First-principles data

When monoclinic Fe3Na4O8V [#12] is calculated with DFT (r2SCAN), the magnetic moment per atom is 0.81 μB per atom.
When a 2D slab of Se4SnV (in-plane εxx = εyy = +0.75%) is calculated with DFT-PBE, the magnetic moment per atom is 0.15 μB per atom.
When trigonal CeCu2LaSn2 [#164] (+3% biaxial strain parallel to (11-20), zero out-of-plane strain) is calculated with DFT-PBE, the magnetic moment per atom is 0.15 μB per atom.
We ran vdW-DF on rhombohedral CCrNNb [#160] and found that its magnetic moment per atom is 0.49 μB per atom.
We ran DFT (LDA) on tetragonal Co3Ni3Pt2 [#115] and found that its magnetic moment per atom is 0.89 μB per atom.
We ran DFT-PBEsol on γ′-CFe4 (uniaxially strained by +0.8% along [110]) and found that its magnetic moment per atom is 1.60 μB per atom.
We ran DFT-PBEsol on triclinic CoFeLa2O6 [#2] (uniaxial strain ∥ [100]: +4.5%, transverse dimensions constant) and found that its magnetic moment per atom is 0.50 μB per atom.
When rhombohedral LiO6V2Zn [#146] is calculated with PBE+U, the magnetic moment per atom is 0.10 μB per atom.
When hexagonal Ag2CoCu [#187] (under biaxial strain of +1% in the (0001) plane) is calculated with DFT (r2SCAN), the magnetic moment per atom is 0.50 μB per atom.
We ran PBE0 on orthorhombic BrNdO [#67] and found that its magnetic moment per atom is 0.00 μB per atom.
When tetragonal Mn2NiZn [#123] (uniaxial strain ∥ [100]: +2%, transverse dimensions constant) is calculated with DFT-PBEsol, the magnetic moment per atom is 1.91 μB per atom.
We ran PBE+U on tetragonal F8MgV2 [#139] and found that its magnetic moment per atom is 0.36 μB per atom.
When cubic Cl8CuLi6 [#225] is calculated with DFT-PBE, the magnetic moment per atom is 0.07 μB per atom.
When orthorhombic CoFeNiPt [#47] (uniaxial strain ∥ [010]: +1.5%, transverse dimensions constant) is calculated with RPBE, the magnetic moment per atom is 1.41 μB per atom. Measurements on unstrained Fe0.25Co0.25Ni0.25Pt0.25 (alloy, Fm-3m) find a saturation moment per atom of 1.464 μB (magnetization isotherm at 50 K).
When hexagonal Fe3Mn3Sn2 [#187] is calculated with DFT (LDA), the magnetic moment per atom is 1.74 μB per atom.
We ran DFT-PBE on orthorhombic FeMnNiPt [#47] (under biaxial strain of +1% in the (001) plane) and found that its magnetic moment per atom is 0.00 μB per atom.
When HfVO4 [P-4m2] is calculated with HSEsol, the magnetic moment per atom is 0.17 μB per atom.
We ran LAK on tetragonal FeNbO6Sr2 [#123] and found that its magnetic moment per atom is 0.49 μB per atom.
We ran r²SCAN+rVV10 on Pb2FeN2 [I4/mmm] and found that its magnetic moment per atom is 0.72 μB per atom.
We ran DFT-PBEsol on CrCl2 [Pnn2] (-2.4% biaxial strain in the (001) plane) and found that its magnetic moment per atom is 0.00 μB per atom.
We ran vdW-DF-C09 on orthorhombic CoF4Fe [#65] (uniaxially strained by -2.4% along [010]) and found that its magnetic moment per atom is 0.24 μB per atom.
When orthorhombic CoNiSi2 [#25] is calculated with DFT (r2SCAN), the magnetic moment per atom is 0.12 μB per atom.
We ran DFT-PBEsol on cubic F4InTi [#215] and found that its magnetic moment per atom is 0.17 μB per atom.
We ran PBE+U on orthorhombic AlFeMnO4 [#62] and found that its magnetic moment per atom is 0.00 μB per atom.